Zn2Si2As3Sb (space group C2, No. 5) was studied in HSEsol, where its computed minimum vertical band gap equals 1.313 eV and its directionally averaged hole effective mass (harmonic mean) equals 0.175 m_e.
Within r²SCAN, V2Al (space group I4/mmm, No. 139) is found to have a mean atomic volume of 14.0 Å³ per atom.
hexagonal FeGe (+1.5% [0001] uniaxial strain) was studied in r2SCAN-L, where its density of states within about 0.2 eV of the Fermi energy equals 0.805 states/eV per atom, its DOS spin polarization near E_F equals -1.90 % and its max. atomic spin moment m_s equals 1.948 μB. In the lab, unstrained FeGe (B35-type hexagonal kagome (CoSn type), P6/mmm) shows an ordered moment of 1.5 μB (single crystal, for Fe, neutron scattering).
CrAl (space group Fd-3m, No. 227) was studied in SevenNet-0 (machine-learned potential), where its heat of formation equals -0.09 eV atom⁻¹.
CsReF6 (space group R-3m, No. 166) was studied in LDA+U, where its max. atomic spin moment m_s equals 1.479 μB.
Within GGA-PBEsol, Pd2NiSn4 (space group R-3m) (+4.5% uniaxial strain along [1-100]) is found to have a computed band gap E_g of 0.00 eV.
AgVO3 (space group R-3, No. 148) was studied in revTPSS, where its average electron effective mass equals 2.29 m_e.
Within HSE06+D3(BJ), AgS2TaO7 (space group Cmcm) (-1.6% biaxial strain in the (100) plane) is found to have a computed band gap E_g of 3.53 eV.
LiNCO (space group R-3, No. 148) was studied in GGA-PBEsol, where its mean atomic volume equals 13.0 Å³ per atom.
Sc5AsO4 (space group Immm, No. 71) was studied in r²SCAN, where its density of states within about 0.2 eV of the Fermi energy equals 0.466 states/eV per atom, its isotropic shear modulus μ (Hill approximation) equals 79.09 GPa, its VRH Young's modulus equals 200.7 GPa, its isotropic Poisson ratio (VRH) equals 0.269, its polycrystalline longitudinal elastic wave velocity v_l equals 7.335 km/s and its v_t (polycrystal) equals 4.124 km/s.
Within GGA-PBEsol, TmAgTe2 (space group R-3m, No. 166) (remark: doubtful) is found to have a density of states within about 0.2 eV of the Fermi energy of 2.523 states/eV per atom.
Within GGA-PBEsol, MnPtNi2 (space group P4/mmm, No. 123) is found to have a mean atomic volume of 12.1 Å³ per atom.